Within PBEsol+D3(BJ), InAl4BiSb4 in Cm is found to have a theoretical min. direct gap of 0.908 eV.
Mg4TaNbN6 in Cm, No. 8 was studied in r2SCANh, where its theoretical min. direct gap equals 4.045 eV.
Ba3Bi2Se6 in R-3m (on the lattice of Sr3Bi2Se6) was studied in DD-r2SCANH, where its theoretical min. direct gap equals 1.213 eV.
Within HSE06+D3(BJ), SiTe2 in Ibam, No. 72 is found to have a theoretical min. direct gap of 0.963 eV.
Within AM05, KCuH2 in C2/m, No. 12 is found to have a theoretical min. direct gap of 1.496 eV.
Within r2SCAN, AuInTe2 in P1, No. 1 (-0.8% biaxial strain in the (001) plane) is found to have a theoretical min. direct gap of 1.273 eV.
CsRbHOCl in P1 (-0.75% biaxial strain in the (001) plane) was studied in HSE06, where its theoretical min. direct gap equals 4.760 eV.
Within r2SCANh, H2As2ZrO6 in P-3m1, No. 164 is found to have a theoretical min. direct gap of 5.848 eV.
BeZnSe2 in Pna21, No. 33 (at 6 GPa) was studied in HSE06, where its theoretical min. direct gap equals 3.931 eV.
Within LDA, GaAl2N3 in I4/mmm, No. 139 (-0.8% biaxial strain in the (001) plane) is found to have a theoretical min. direct gap of 3.550 eV. In the lab, GaAl2N3 (alloy, P63mc) shows a band gap of 4.87 eV (film, optical transmittance and reflectance).
BeZn4SSe4 in R3m was studied in DD-r2SCANH, where its theoretical min. direct gap equals 3.255 eV.
zinc-blende MgSe in F-43m was studied in DD-RSH-CAM, where its theoretical min. direct gap equals 4.450 eV. In experiments on it, the band gap is 4.05 eV (zinc blende, 300 K).
ZnHfN2 in P3m1, No. 156 was studied in HSE06, where its theoretical min. direct gap equals 3.810 eV.
Mg3HgO4 in P-6m2, No. 187 was studied in HSE06, where its theoretical min. direct gap equals 1.111 eV.
Ba3As2 in P-3m1 was studied in PBEsol+D3, where its theoretical min. direct gap equals 0.744 eV.
InAlP2 in P-4m2, No. 115 (-3% biaxial strain in the (100) plane) was studied in LDA, where its theoretical min. direct gap equals 0.825 eV. Experiment gives In0.5Al0.5P (zincblende random alloy, F-43m) a smallest direct gap of 2.6 eV (film, low-temperature optical absorption).